First-principles data

Experiment gives unstrained WO3 (P4/nmm) a volume of 13.83 Å³/atom (diffraction).
Q: What does SevenNet-0 (machine-learned potential) give for alpha-tungstia (P4/nmm) (ε_biax = -1% in the (001) plane)?
A: The volume is 14.3 Å^3/atom.

Q: What does MACE-MPA-0 (machine-learned potential) give for monoclinic hafnium titanate (Cm)?
A: The volume is 13.1 Å^3/atom.

Q: What does PBE give for orthorhombic tantalum niobium phosphide TaNbP2 (Imm2) (ε_biax = +2.4% in the (010) plane)?
A: The volume is 16.4 Å^3/atom.

Q: What does PBEsol give for MgZn3O4 (Cc)?
A: The volume is 11.9 Å^3/atom.

Task: estimate the PET-MAD-S 1.6 (machine-learned potential) result for orthorhombic SiGe (Pmma) (ε_biax = +1.2% in the (100) plane).
Answer: volume 21.8 Å^3/atom

Experimentally, FeP (Pnma) has a volume of 11.80 Å³/atom (diffraction).
Q: What does LDA give for MnP-type iron(III) phosphide (Pnma)?
A: The volume is 10.8 Å^3/atom.

Experiment gives LiO (P63/mmc) a volume of 8.47 Å³/atom (diffraction).
Task: estimate the PBE result for tetragonal dilithium peroxide (P4_2/mmc).
Answer: volume 11.1 Å^3/atom

In the lab, unstrained ThTi2O6 (C2/c) shows a volume of 12.07 Å³/atom (diffraction).
Q: What does PET-MAD-S 1.6 (machine-learned potential) give for monoclinic thorium titanate (C2/c) (uniaxial strain ε = -0.5% along [010])?
A: The volume is 12.1 Å^3/atom.

Task: estimate the MACE-MPA-0 (machine-learned potential) result for tetragonal strontium niobium tin oxide Sr2NbSnO6 (I4/m).
Answer: volume 13.8 Å^3/atom

In experiments on YS (Fm-3m), the volume is 20.65 Å³/atom (diffraction).
Q: What does MACE-MPA-0 (machine-learned potential) give for rock salt yttrium monosulphide?
A: The volume is 21.3 Å^3/atom.

Q: What does PBEsol give for tetragonal tantalum zirconium niobium oxide TaZr2NbO8 (P-4m2) (5 GPa)?
A: The volume is 10.4 Å^3/atom.

Task: estimate the PET-OMat-S (machine-learned potential) result for monoclinic tin germanide SnGe3 (C2/m).
Answer: volume 27.0 Å^3/atom

When CdO (Fm-3m) is measured, the volume is 12.94 Å³/atom (diffraction).
Q: What does PBE+D4 give for CdO (P42/mnm)?
A: The volume is 17.4 Å^3/atom.

Task: estimate the LDA result for TaNb2C3 (Immm).
Answer: volume 10.8 Å^3/atom

Q: What does PET-MAD-S 1.6 (machine-learned potential) give for Mg5ZnO6 (C2/m)?
A: The volume is 9.3 Å^3/atom.

Experimentally, TlI (Pm-3m) has a volume of 36.99 Å³/atom (diffraction).
Q: What does PW91 give for CsCl-type TlI (Pm-3m)?
A: The volume is 38.7 Å^3/atom.